* sulvanite-type Cu3TaSe4 (P-43m): HSEsol computed max. energy gap near EF 2.436 eV, computed HOMO-LUMO energy gap ΔEHL 2.436 eV; vs expt.: band gap 2.35 eV
* Pb2ZrTiO4S2 (I4mm), Br substituting for S (next to 1 Zr), 1 in 6: LDA computed max. energy gap near EF 1.322 eV, computed HOMO-LUMO energy gap ΔEHL 0.000 eV
* GaAl3Sb4 (R3m), point defect Si_Sb (site 1 of 4), 1 in every 16 substituted: PBEsol computed max. energy gap near EF 0.598 eV, computed HOMO-LUMO energy gap ΔEHL 0.000 eV
* Zn2SeTe (R3m), point defect Cl_Se, 1 in every 7 substituted: PBEsol computed max. energy gap near EF 0.469 eV, computed HOMO-LUMO energy gap ΔEHL 0.000 eV; vs expt.: undoped ZnSe0.5Te0.5 (alloy, F-43m): band gap 2.3 eV
* Ge3Si3N8 (P31c), Sb substituting for Si, 1 in 6: HSE06@PBE computed max. energy gap near EF 1.775 eV, computed HOMO-LUMO energy gap ΔEHL 1.057 eV, total spin magnetic moment of the cell 0.999 Bohr magnetons, largest on-site spin moment 0.172 Bohr magnetons
* HfZr3O8 (P-4m2), point defect Hf_Zr^{×} (site 1 of 2), calculated in a cell of 48 atoms: PBE computed max. energy gap near EF 4.157 eV, computed HOMO-LUMO energy gap ΔEHL 4.157 eV
* GeSi9 (I-4), point defect P_Si (site 1 of 3), 1 in every 27 substituted: SCAN computed max. energy gap near EF 0.812 eV, computed HOMO-LUMO energy gap ΔEHL 0.000 eV
* LiAlAs2O7 (C2): LDA computed max. energy gap near EF 3.019 eV, computed HOMO-LUMO energy gap ΔEHL 3.019 eV
* Ba4Zr2HfTiO12 (I4mm), point defect N_O (site 5 of 5), 8.33% N doping: HSEsol (remark: doubtful) computed max. energy gap near EF 1.865 eV
* 1T-PtS2: LDA computed max. energy gap near EF 0.315 eV, computed HOMO-LUMO energy gap ΔEHL 0.315 eV; vs expt.: band gap 0.95 eV (layer-type structure)
* Ba3Hf2SnO9 (P4/mmm): PBE0 computed max. energy gap near EF 5.060 eV, computed HOMO-LUMO energy gap ΔEHL 5.060 eV
* NaGe3P3 (Pmc21), Sr substituting for Na, 1 in 4: PBEsol computed max. energy gap near EF 0.700 eV, computed HOMO-LUMO energy gap ΔEHL 0.000 eV; vs expt.: undoped NaGe3P3 (Pmc21): optical gap 2.06 eV (at an unstated temperature, by diffuse reflectance)